Computed values

[PBE] LaSi2NbO8 (space group I-4m2), (100) surface, 6.9 Å film: electron affinity = 4.6 eV
[rev-vdW-DF2] CrSBr (chromium sulfide bromide) (space group Pmmn, No. 59), 2D slab, 1L: electron affinity = 5.5 eV
[PBEsol] scheelite-type NaO4I (space group I41/a), (001) surface, 5.9 Å film: electron affinity = 5.8 eV
[r²SCAN+rVV10] Cl2HfN2Zr (space group R3m, No. 160), 2D slab, thickness of 2 layers: electron affinity = 4.6 eV
[PBEsol+D3(BJ)] β-mercury sulfide (space group F-43m, No. 216), (110) surface plane, 10.4 Å thin film: electron affinity = 5.0 eV
[PW91] Ba2LaO6Ta (space group C2/m, No. 12), (010) surface plane, 6.1 Å thin film: electron affinity = 1.7 eV
[PBE] AsBrSb4Te4, neutral Te vacancy (site 2 of 4) in a sheet, simulation box of 20 atoms (remark: doubtful): electron affinity = 5.0 eV
[HSE03] TiWO5 (space group Pmn21), (100) surface, 3.8 Å film: electron affinity = 3.9 eV
[PBE] Cl2Hg3O2 (space group P2_1/c, No. 14), (001) surface plane, 9.6 Å thin film (remark: doubtful: the cells may differ in a second way, such as a distortion that only some of them made, so their differences needn't come from the stated change): electron affinity = 5.3 eV
[PBE+D3(BJ)] CdCl2 (cadmium chloride) (space group P-4m2, No. 115), 2D slab, thickness of 2 layers: electron affinity = 4.6 eV
[PBEsol] rhombohedral germanium selenide, (11-20) surface plane, 9.8 Å thin film: electron affinity = 4.2 eV; vs experimental value: GeSe (Pnma): electron affinity = 4.27 eV (ionisation energy less the band gap)
[HSE06] GaSe, sheet: electron affinity = 3.7 eV
[PBEsol] CaO (calcium oxide), thin film exposing the (001) face, ~14 Å thick, outermost Ca replaced by Mg: electron affinity = 2.7 eV
[PBE] YSc2InN4 (space group I-4m2), (100) surface, 9.3 Å film: electron affinity = 2.4 eV
[PBE] 2H delafossite copper gallium oxide, (11-20) surface plane, 6.0 Å thin film: electron affinity = 4.3 eV
[LDA] AlInO3 (space group R3m, No. 160), (11-20) surface plane, 9.7 Å thin film: electron affinity = 4.7 eV
[LDA] HfS3 (hafnium trisulfide) (space group P2_1/m, No. 11), 2D slab, 1L: electron affinity = 5.1 eV
[HSE06] hexagonal-diamond Ge (space group P63/mmc), (11-20) surface, 6.1 Å film, hydrogen-capped: electron affinity = 2.8 eV
[AM05] GaIn3Se4, 2D slab (remark: doubtful): electron affinity = 4.4 eV
[PBEsol] Sb2SnTe4, neutral Te vacancy (6-fold site) in a sheet, simulation box of 28 atoms (remark: doubtful): electron affinity = 4.3 eV
[r2SCAN] Cd5MgS5Se (space group P31m), (10-10) surface, 12.4 Å film: electron affinity = 4.1 eV
[PBEsol+D3] AsGa3P2 (space group P3m1, No. 156), (11-20) surface plane, 7.8 Å thin film: electron affinity = 4.2 eV
[HSE06@PBE] Pt2S3Se3Sn (space group Cm, No. 8), 2D slab, 1L (remark: doubtful): electron affinity = 4.3 eV
[HSE06] W2S3Se (space group P2/m), sheet, 1 layer (remark: doubtful): electron affinity = 3.3 eV